Computed values

1. La2AsTe (P63/mmc): r2SCAN meta-GGA atomic volume 32.3 Å3/atom
2. H2CdF4 (C2/m): PET-OMAD-S (machine-learned potential) atomic volume 10.7 Å3/atom
3. K2Au2ZrTe4 (P2), C222 atomic arrangement with 50% mixed pairs: r2SCAN meta-GGA atomic volume 32.7 Å3/atom
4. HgZn3Se3Te (P3m1): DFT (PBEsol) atomic volume 25.2 Å3/atom
5. C6BrCl2N3O6 (C2), at 1.5 GPa: PET-OMAD-S+D3(BJ) (machine-learned potential) atomic volume 14.6 Å3/atom
6. Sc2Si4O11 (P-1): rev-vdW-DF2 atomic volume 14.6 Å3/atom
7. Hf4N3 (C2/m): r2SCAN meta-GGA atomic volume 13.2 Å3/atom
8. PbHgTe2 (C2/m), biaxially strained by -0.8% in the (010) plane: DFT (PBEsol) atomic volume 29.9 Å3/atom
9. La2DyAg (I4/mmm): MACE-MPA-0 (machine-learned potential) atomic volume 30.7 Å3/atom
10. RuSe4 (C2/m): r²SCAN+D3(BJ) atomic volume 21.1 Å3/atom
11. lacunar spinel Nb4GaS8, at 4 GPa: r2SCAN meta-GGA atomic volume 18.6 Å3/atom [expt.: Nb4GaS8 (F-43m) at ambient pressure: volume 19.14 Å³/atom (293 K, diffraction)]
12. Cs2CaPbBr6 (Fm-3m): PET-OMAD-S (machine-learned potential) atomic volume 38.4 Å3/atom
13. Mn4CuC2As (P-6m2): r2SCAN meta-GGA atomic volume 11.2 Å3/atom
14. Ta3Al4 (Immm): DFT (PBEsol) atomic volume 16.1 Å3/atom
15. ScO2 (C2/m), +1.2% biaxial strain in the (001) plane: r²SCAN+D3(BJ) atomic volume 10.6 Å3/atom
16. MgCu2ZnO4 (Pmm2), Pmm2 atomic arrangement with 100% mixed pairs: DFT (PBEsol) atomic volume 10.8 Å3/atom
17. chalcopyrite CuGaSe2: DFT (PBEsol) atomic volume 21.7 Å3/atom [expt.: volume 21.76 Å³/atom (293 K, diffraction)]
18. CHF3 (P63), at 8 GPa: HSE06+D3 atomic volume 8.7 Å3/atom
19. LiVTe2 (P63/mmc): SevenNet-l3i5 (machine-learned potential) atomic volume 23.3 Å3/atom
20. V2Se (P4/nmm): rev-vdW-DF2 atomic volume 15.7 Å3/atom
21. C30H20 (P-1): HSE06+D3 atomic volume 9.9 Å3/atom
22. Al6N3P2As (Pmm2), at 4 GPa: SevenNet-l3i5 (machine-learned potential) atomic volume 12.2 Å3/atom
23. Bi2O2S (Pnnm), biaxially strained by +0.5% in the (100) plane: r2SCAN meta-GGA atomic volume 18.2 Å3/atom
24. Ni6RhCo (P4/mmm): MACE-MPA-0 (machine-learned potential) atomic volume 11.4 Å3/atom